Calculated properties

## WMo2S3Se3 (No. 8)
r²SCAN+D3(BJ) results
direction-averaged hole mass m_h (harmonic mean): 0.788 m_e

## Cs2PbCrCl6 (No. 225), opposite spins on successive (001) layers
GGA-PBEsol results
DOS within ~0.4 eV of E_F: 0.209 states/eV per atom
largest local spin magnetic moment μ_spin: 3.510 μ_B
energy relative to the FM-initialized state: 17.28 meV per Cr atom

## CH3F2NOS (P-1)
r²SCAN+D3(BJ) results
unit-cell parameter a: 5.079 Å
unit cell dimension b: 6.195 Å
lattice parameter c: 6.910 Å
ρ_calc: 1.916 g/cm3
average nearest-neighbor distance ⟨d_NN⟩: 1.310 Å
minimum first-shell coordination distance d_min of O: 1.415 Å
experiment: a = 5.22, b = 6.383, c = 7.041 Å (single crystal, 140 K, single-crystal X-ray diffraction, on the paper's own axes)

## Fe3Al4 (No. 139)
LDA results
remark: doubtful: it includes the strain energy of another functional's geometry
formation energy from the elements: -0.3 eV atom⁻¹

## ordered In0.75Ga0.25Te, two-dimensional structure, uniaxial Δa/a_0 = +0.75%, with a the shortest lattice vector
r²SCAN results
direction-averaged hole mass m_h (harmonic mean): 3.329 m_e
E(ε) − E(0): 0.307 meV per atom
2D uniaxial stress σ (positive in tension): 0.351 N/m

## SrGe2I6 (C2/m), +2% biaxial strain in the (001) plane, other dimensions held
LDA results
remark: doubtful
direction-averaged hole mass m_h (harmonic mean): 0.779 m_e

## bismuthinite (bismuth sulfide) (No. 62), ε_biax = +3% in the (100) plane
rev-vdW-DF2 results
mean atomic volume: 26 A^3/atom
experiment: unstrained Bi2S3 (Pnma): volume = 25.35 Å³/atom (diffraction)

## YScMg6 (No. 123)
N12 results
calculated VBM–CBM gap: 0.0 eV

## Mo8Cr (No. 139), ε_biax = +2% in the (001) plane
HSE results
DOS within ~0.2 eV of E_F: 0.461 states/eV per atom

## Zr2MnIr2CuAl2 (P-4m2)
r²SCAN-L results
DOS within ~0.2 eV of E_F: 0.424 states/eV per atom

## Rb2SnH5F (No. 107)
PBEsol+D3(BJ) results
calculated VBM–CBM gap: 1.8 eV

## Fe2CoNi5 (No. 47), uniaxial ε_[001] = +2.4%, ε_⊥ = 0
PET-OMat-S (machine-learned potential) results
E(ε) − E(0): 4.758 meV per atom
applied uniaxial stress (σ > 0 for tension): 5.748 GPa

## Eu2AgAuAs2 (No. 187), uniaxially strained by +1% along [1-100]
MACE-MPA-0 (machine-learned potential) results
mean atomic volume: 24 A^3/atom

## PdV7Ge4 (P-3m1)
MACE-MPA-0 (machine-learned potential) results
lowest zone-centre optic mode frequency (negative when imaginary): 43.03 cm-1

## nickel (No. 139)
EAM (force field) results
mean atomic volume: 11 A^3/atom
experiment: Ni (Fm-3m): volume = 10.94 Å³/atom (diffraction)

## MnPd6In (No. 63)
MACE-MPA-0 (machine-learned potential) results
formation energy from the elements: -0.3 eV atom⁻¹

## Ni2VPO7 (No. 8), two-up, one-down spin sequence
ωB97X results
net spin moment: 0.1 μB per atom

## Zn2CuGaSe4 (No. 25)
Hartree-Fock results
remark: doubtful: it includes the strain energy of another functional's geometry
energy relative to the I-42m ordering: 52.45 meV per atom

## Y6PdIn2 (No. 189), applied [1-100]–[11-20] shear of +1.2%
r²SCAN results
DOS within ~0.2 eV of E_F: 1.374 states/eV per atom
E(ε) − E(0): 0.295 meV per atom
τ_shear: 0.287 GPa

## Ir7Ge3Si (No. 187)
HSE results
DOS within ~0.4 eV of E_F: 0.363 states/eV per atom

## SnAu2SbBi2 (No. 8), external pressure of 4 GPa
HISS+SOC results
calculated VBM–CBM gap: 0.0 eV

## CrRuFeGa (No. 216), fixed CrRuFeAl cell
WC results
DOS within ~0.2 eV of E_F: 0.871 states/eV per atom
Fermi-surface average of v_F: 1.533 10⁵ m/s
spin polarisation near the Fermi level: 91.15 %
largest local spin magnetic moment μ_spin: 1.264 μ_B

## CoNi8CuSn2 (No. 156)
r²SCAN results
mean atomic volume: 12 A^3/atom

## MnFeCo2Ni4 (Pmm2)
GGA-PBEsol results
unit-cell parameter a: 3.494 Å
unit cell dimension b: 3.500 Å
lattice parameter c: 6.980 Å
ρ_calc: 9.016 g/cm3
average nearest-neighbor distance ⟨d_NN⟩: 2.451 Å